crystal & symmetry & system & theory & calculated band-gap energy [eV] & expt. \\
\hline
Ba2InTaO6 & P4/mmm & -0.5% biaxial strain in the (110) plane & DFT (PBEsol) & 0.6 & - \\
WSSe & R3m & +1.5% biaxial strain in the (0001) plane & LDA (VWN) & 0.8 & WSSe (R3m): optical gap 1.77 eV (film, 1 layer, 295 K, micro-photoluminescence peak) \\
Ge3As4 & P63, no. 173 & - & DFT (PBE) & 0.0 & - \\
Ta2O5 & Cmmm & - & DFT (r2SCAN) & 2.6 & Ta2O5 (phase not stated): band gap 4.0 eV \\
HfSnS2Se2 & P3m1, no. 156 & -2.25% uniaxial strain along [11-20], other dimensions held & hybrid DFT (HSE06) & 1.2 & - \\
NbSiO4 & I-4m2, no. 119 & - & DFT (PBE) & 0.0 & - \\
MgS (magnesium sulfide) & P63mc, no. 186 & -2% biaxial strain in the (0001) plane & PBE+D3(BJ) & 3.6 & - \\
GeSb2STe3 & - & sheet & HSE03 & 0.5 & - \\
Sn3SiC4 & P-43m & +0.8% biaxial strain in the (001) plane & HSE06@PBE & 2.3 & - \\
CdSn3O4 & P4mm & - & rev-vdW-DF2 & 0.4 & - \\
W3MoSe5Te3 & P3m1, no. 156 & -1% biaxial strain in the (0001) plane & rev-vdW-DF2 & 0.2 & - \\
AgSn2 & P6/mmm & at 6 GPa & DFT (PBE) & 0.0 & - \\
InGa2AlAs4 & R3m, no. 160 & on the lattice of InGa2AlP4 & DFT (r2SCAN) & 0.9 & - \\
Ge2Sc2Te5 & P-3m1, no. 164 & - & GLLB-SC & 1.1 & - \\
CeZn5 & P6/mmm, no. 191 & - & DFT (PBEsol) & 0.0 & - \\
B6N5As & R32 & - & HSE06@PBE & 2.4 & - \\
Cd5ZnSSe5 & Cm, no. 8 & -1.2% uniaxial strain along [010] & HSE06@PBE & 1.4 & - \\
KInSe2 & I-42d, no. 122 & - & PBEsol+D3(BJ) & 1.4 & KInSe2 (C2/c): band gap 2.71 eV (film, UV/visible spectroscopy) \\
CsCuO & Cmcm & - & hybrid DFT (HSE06) & 2.3 & - \\
ordered InP0.25As0.75 & Cmm2, no. 35 & +3.6% biaxial strain in the (100) plane & r²SCAN+D3(BJ)-ATM & 0.0 & - \\
wurtzite gallium phosphide & - & +4.5% biaxial strain in the (11-20) plane & DFT (PBEsol) & 0.8 & GaP (P63mc): band gap 2.19 eV (nanostructure, film, 10 K, photoluminescence excitation) \\
ordered Hf0.5Zr0.5S2 & P-3m1, no. 164 & - & GLLB-SC & 1.7 & - \\
In4GaAlN6 & P3m1, no. 156 & - & HSE06@PBE & 1.2 & - \\
NaNbO2 & P63/mmc & - & HSE06@PBE & 2.1 & - \\